Simulation summary

LuBiO3 in R3c | an independent-particle absorption spectrum (r2SCAN, shifted to HSE06's gap) | calculated optical absorption edge minus bandgap 0.22 eV | birefringence (λ = 589 nm) 0.018 | n at 589 nm 2.21
Mg2ZnTe3 in Cc, gap: HSE06, wavelength: 440, thickness: 500 | an independent-particle absorption spectrum (r2SCAN, shifted to HSE06's gap) | calculated optical absorption edge minus bandgap 0.04 eV | n at 440 nm 2.84 | birefringence (λ = 440 nm) 0.031
Ca5In2Sb6 in Pbam | an independent-particle absorption spectrum (r2SCAN+rVV10, shifted to HSE06's gap) | calculated optical absorption edge minus bandgap 0.42 eV | birefringence (λ = 589 nm) 0.216 | n at 589 nm 4.22
CdCN2 in R-3m, gap: own, wavelength: 589, thickness: 500 | r2SCAN+rVV10 | calculated optical absorption edge minus bandgap 1.26 eV | calculated Kane energy EP of the lowest direct interband transition 0.00 eV | n at 589 nm 2.20 | birefringence (λ = 589 nm) 0.860
Ga2Al4O9 in C2/m | an independent-particle absorption spectrum (r2SCAN, shifted to HSE06's gap) | calculated optical absorption edge minus bandgap 0.17 eV | birefringence (λ = 589 nm) 0.016 | n at 589 nm 1.75
chalcopyrite AgAlS2 | an independent-particle absorption spectrum (r2SCAN+rVV10, shifted to HSE06's gap) | calculated optical absorption edge minus bandgap 0.18 eV | birefringence (λ = 589 nm) 0.066 | n at 589 nm 2.37 [observed: refractive index 2.3 (chalcopyrite)]
AuInSe2 in I-42m, gap: HSE06, wavelength: 248, thickness: 500 | an independent-particle absorption spectrum (r2SCAN, shifted to HSE06's gap) | calculated optical absorption edge minus bandgap 0.42 eV | n at 248 nm 3.12 | birefringence (λ = 248 nm) 0.399
Ba3W2O9 in C2/c, gap: HSE06, wavelength: 589, thickness: 500 | an independent-particle absorption spectrum (r2SCAN, shifted to HSE06's gap) | calculated optical absorption edge minus bandgap 0.11 eV | n at 589 nm 2.16 | birefringence (λ = 589 nm) 0.106
ordered Ge0.125Si0.875 in P-43m, gap: HSE06, wavelength: 589, thickness: 500 | an independent-particle absorption spectrum (r2SCAN, shifted to HSE06's gap) | calculated optical absorption edge minus bandgap 1.92 eV | n at 589 nm 3.79 | birefringence (λ = 589 nm) 0.000
Ag2SnSeS2 in Cc, gap: HSE06, wavelength: 589, thickness: 500 | an independent-particle absorption spectrum (r2SCAN, shifted to HSE06's gap) | calculated optical absorption edge minus bandgap 0.04 eV | n at 589 nm 2.97 | birefringence (λ = 589 nm) 0.286
AgZnGaTe3 in Cm | an independent-particle absorption spectrum (r2SCAN, shifted to HSE06's gap) | calculated optical absorption edge minus bandgap 0.21 eV | birefringence (λ = 589 nm) 0.492 | n at 589 nm 3.28
Cu2MgSiTe3S in Cm | an independent-particle absorption spectrum (r2SCAN, shifted to HSE06's gap) | calculated optical absorption edge minus bandgap 0.17 eV | birefringence (λ = 589 nm) 0.293 | n at 589 nm 3.28
BeSnP2 in I-42d | an independent-particle absorption spectrum (r2SCAN, shifted to HSE06's gap) | calculated optical absorption edge minus bandgap 0.98 eV | birefringence (λ = 589 nm) 0.176 | n at 589 nm 3.43
InAlO3 in P63/mmc | an independent-particle absorption spectrum (r2SCAN+rVV10, shifted to HSE06's gap) | calculated optical absorption edge minus bandgap 0.35 eV | birefringence (λ = 589 nm) 0.043 | n at 589 nm 1.87
CuGaGeTe4 in I-4 | an independent-particle absorption spectrum (r2SCAN, shifted to HSE06's gap) | calculated optical absorption edge minus bandgap 0.52 eV | birefringence (λ = 589 nm) 0.173 | n at 589 nm 3.73
Cd3Te2S in Cc | an independent-particle absorption spectrum (r2SCAN, shifted to HSE06's gap) | calculated optical absorption edge minus bandgap 0.09 eV | birefringence (λ = 589 nm) 0.041 | n at 589 nm 2.85
Ag2InBS4 in I-4, gap: HSE06, wavelength: 248, thickness: 500 | an independent-particle absorption spectrum (r2SCAN, shifted to HSE06's gap) | calculated optical absorption edge minus bandgap 0.33 eV | n at 248 nm 2.44 | birefringence (λ = 248 nm) 0.096
SrBi2O6 in P-31m | an independent-particle absorption spectrum (r2SCAN, shifted to HSE06's gap) | calculated optical absorption edge minus bandgap 0.30 eV
SiAs2 in Pnma | an independent-particle absorption spectrum (r2SCAN+D4, shifted to HSE06's gap) | calculated optical absorption edge minus bandgap 0.17 eV | birefringence (λ = 589 nm) 0.315 | n at 589 nm 3.62
tetragonal SrWO4, gap: HSE06, wavelength: 589, thickness: 500 | an independent-particle absorption spectrum (r2SCAN, shifted to HSE06's gap) | calculated optical absorption edge minus bandgap 0.16 eV | n at 589 nm 1.94 | birefringence (λ = 589 nm) 0.032 [observed: refractive index 1.8618 (at 589 nm, in the basal plane)]
Sr2Cu2ZrSe5 in C2/m, gap: HSE06, wavelength: 589, thickness: 500 | an independent-particle absorption spectrum (r2SCAN, shifted to HSE06's gap) | calculated optical absorption edge minus bandgap 0.24 eV | n at 589 nm 3.76 | birefringence (λ = 589 nm) 1.585
Dy2VO5 in Pnma, gap: own, wavelength: 589, thickness: 50 | r2SCAN+U (remark: 4f levels left out) | calculated optical absorption edge minus bandgap 0.07 eV | calculated Kane energy EP of the lowest direct interband transition 0.01 eV | n at 589 nm 2.16 | birefringence (λ = 589 nm) 0.014
Ca2V3O8 in C2/m, gap: HSE06, wavelength: 589, thickness: 50 | an independent-particle absorption spectrum (r2SCAN+U, shifted to HSE06's gap) | calculated optical absorption edge minus bandgap 0.32 eV | n at 589 nm 2.22 | birefringence (λ = 589 nm) 0.413
inverse spinel NiFe2O4 in Imma, gap: HSE06, wavelength: 589, thickness: 50 | an independent-particle absorption spectrum (r2SCAN+U, shifted to HSE06's gap) | calculated optical absorption edge minus bandgap 0.56 eV | n at 589 nm 2.39 | birefringence (λ = 589 nm) 0.095 [observed: NiFe2O4 (trevorite, Fd-3m): refractive index 2.3 (at 589 nm)]
ordered Mg0.25Zn0.75Se in I-42m | an independent-particle absorption spectrum (r2SCAN+rVV10, shifted to G0W0's gap) | calculated optical absorption edge minus bandgap 0.02 eV
zircon-type HfSiO4 | an independent-particle absorption spectrum (r2SCAN, shifted to HSE06's gap) | calculated optical absorption edge minus bandgap 0.37 eV | birefringence (λ = 589 nm) 0.057 | n at 589 nm 1.88
Ag3SbO4 in P4122, gap: HSE06, wavelength: 589, thickness: 500 | an independent-particle absorption spectrum (r2SCAN, shifted to HSE06's gap) | calculated optical absorption edge minus bandgap 0.48 eV | n at 589 nm 2.55 | birefringence (λ = 589 nm) 0.042
CuBe2GaSe4 in I-4 | an independent-particle absorption spectrum (r2SCAN, shifted to HSE06's gap) | calculated optical absorption edge minus bandgap 0.07 eV
kesterite Cu2ZnGeS4, gap: own, wavelength: 589, thickness: 500 | DFT-r2SCAN | calculated optical absorption edge minus bandgap 0.09 eV | calculated Kane energy EP of the lowest direct interband transition 1.32 eV | n at 589 nm 3.07 | birefringence (λ = 589 nm) 0.057 [observed: refractive index 2.65 (at 886 nm, variable-angle spectroscopic ellipsometry)]
monoclinic ZrO2 in P21/c, gap: HSE06, wavelength: 589, thickness: 500 | an independent-particle absorption spectrum (r2SCAN, shifted to HSE06's gap) | calculated optical absorption edge minus bandgap 0.06 eV | n at 589 nm 2.15 | birefringence (λ = 589 nm) 0.085 [observed: refractive index 2.2 (baddeleyite, at 589 nm), size of the birefringence 0.07 (baddeleyite, single crystal, at 589 nm)]
byströmite (MgSb2O6), gap: HSE06, wavelength: 589, thickness: 500 | an independent-particle absorption spectrum (r2SCAN, shifted to HSE06's gap) | calculated optical absorption edge minus bandgap 0.77 eV | n at 589 nm 1.92 | birefringence (λ = 589 nm) 0.080 [observed: refractive index 1.885 (bystromite, at 589 nm)]
Li2TiTeO6 in P2/c | an independent-particle absorption spectrum (r2SCAN, shifted to HSE06's gap) | calculated optical absorption edge minus bandgap 0.39 eV | birefringence (λ = 589 nm) 0.175 | n at 589 nm 2.02